Computed values

SNF (P-421c), at 2 GPa; HSE06+D3(BJ) (remark: without LO-TO splitting); ω_max(Γ): 1217 1/cm
ZnZrIrNi (F4̄3m), in the MgZrIrNi lattice; r²SCAN (remark: doubtful); magnetic moment per atom: 0.11 μB/atom
ZrTi2N3 (R32); r²SCAN; intrinsic resistivity at 300 K: 25.3 μΩ·cm
NbPd₂ (Immm); HSE03 (remark: without LO-TO splitting); ω_max(Γ): 198 1/cm
AuGeTe₄ (C2/m); LDA; DOS near EF (about ±0.2 eV): 0.536 states/eV per atom
MgZn4S3Te2 (Imm2), -2% uniaxial strain along [100]; vdW-DF3-opt1; calculated Eg: 0.73 eV
C₄F₁₂P₂ (P1̄), 1.5 GPa; r²SCAN+D4; calculated Eg^dir: 4.296 eV
HgMoO₄ (C2/c), [100] axis strained uniaxially by +1.6%; r²SCAN (remark: doubtful: two programs disagree under PBEsol); a-axis lattice constant: 11.46 Å; vs experiment: HgMoO4 (C2/c): a = 11.282, b = 6.055, c = 5.154 Å (structure determination, on the paper's own axes)
Sc4HfTiIr6 (C2/m); LDA; DOS near EF (about ±0.4 eV): 0.521 states/eV per atom
Ni₂Ge (P6₃/mmc), -1% (112̄0) biaxial strain; HISS; calculated Eg: 0.00 eV
Nb₂CoNi₃Si₄ (C222); rMS-RPBEl; DOS near EF (about ±0.4 eV): 0.494 states/eV per atom; electron spin polarization in an energy window around EF: 0.78 %; maximum atom-resolved spin moment: 0.733 μB; mixing energy relative to NbNi₂Si₂ and NbCo₂Si₂ in the I4/mmm structure: 3.486 meV atom⁻¹
AsSeBr (R3m); LDA; hole effective mass mh* harmonically averaged over directions: 0.580 m₀
L10 VPt, +4.5% (100) biaxial strain; HSE; calculated Eg: 0.00 eV
Hf₃S₃Se₂Te (P3m1); r²SCAN+rVV10; lowest optical-branch frequency at the BZ center (negative for an imaginary mode): 17.95 1/cm
V₃GaC₂ (P6₃/mmc); rVV10; volume per atom: 11.2 Å³ per atom
In₄GaP₄Sb (Imm2), 3 GPa; HSE; largest Sb–ligand distance in the first coordination shell: 2.719 Å; volume change: -4.088 %
HBr phase III (Cmc21), at 1.5 GPa; rVV10; lowest optical-branch frequency at the BZ center (negative for an imaginary mode): 59.16 1/cm
TaTiWMo (P4mm); HSE; volume per atom: 16.2 Å³ per atom
CuPS₃ (P4₂/mnm), [001] axis strained uniaxially by +2.4%; GGA-PBEsol (remark: without LO-TO splitting); ω_max(Γ): 556 1/cm
SrLaCu₂P₂ (P3̄m1); r²SCAN; E_f: -1.05 eV atom⁻¹
SrMn₂NAs (Cmcm); HSE (remark: doubtful: it relaxed to a cell whose proportions differ from the given one's by over 8%); calculated Eg^dir: 1.844 eV; hole effective mass mh* harmonically averaged over directions: 0.465 m₀; maximum atom-resolved spin moment: 3.793 μB
LuCu4In (F-43m); rev-vdW-DF2; DOS near EF (about ±0.2 eV): 0.120 states/eV per atom
TaSb₂ (P4/nmm); MS1; DOS near EF (about ±0.2 eV): 0.578 states/eV per atom
Cs2WO4 (I-42m); r²SCAN (remark: doubtful); hole effective mass mh* harmonically averaged over directions: 7.253 m₀
Ra₂AsI (R3̄m); HSE; calculated Eg: 1.94 eV
1T-TiSe2 (P-3m1); r²SCAN+D3(BJ); calculated density: 5.229 g/cm^3; mean nearest-neighbour distance: 2.545 Å; a-axis lattice constant: 3.529 Å; lattice parameter c: 6.061 Å; Ti-site bond length averaged over the 2 nearest neighbours: 2.545 Å; vs experiment: density 5.26 g/cm³ (hexagonal), a = 3.535, c = 6.004 Å (octahedral)
Ba₂GaSbO₆ (Fm3̄m); HSE (remark: doubtful: it includes the strain energy of another functional's geometry); E_f: -2.28 eV atom⁻¹
CsTlSnCl₅Br (Imm2); SevenNet-0 (machine-learned potential); volume per atom: 34.1 Å³ per atom
ordered In₀.₂₅Al₀.₇₅Sb (Pmm2), [100] axis strained uniaxially by -0.8%; HSE; calculated Eg^dir: 1.586 eV
CuGaC4N4 (P-43m), +0.75% uniaxial strain along [111]; DD-RSH-CAM; calculated Eg: 7.37 eV
AuLaO₂ (R3̄m); LDA; calculated Eg^dir: 2.461 eV
cooperite (PtS), [100] axis strained uniaxially by -1%; r²SCAN; E(ε) − E(0): 0.966 meV atom⁻¹; uniaxial normal stress (compression negative): -1.655 GPa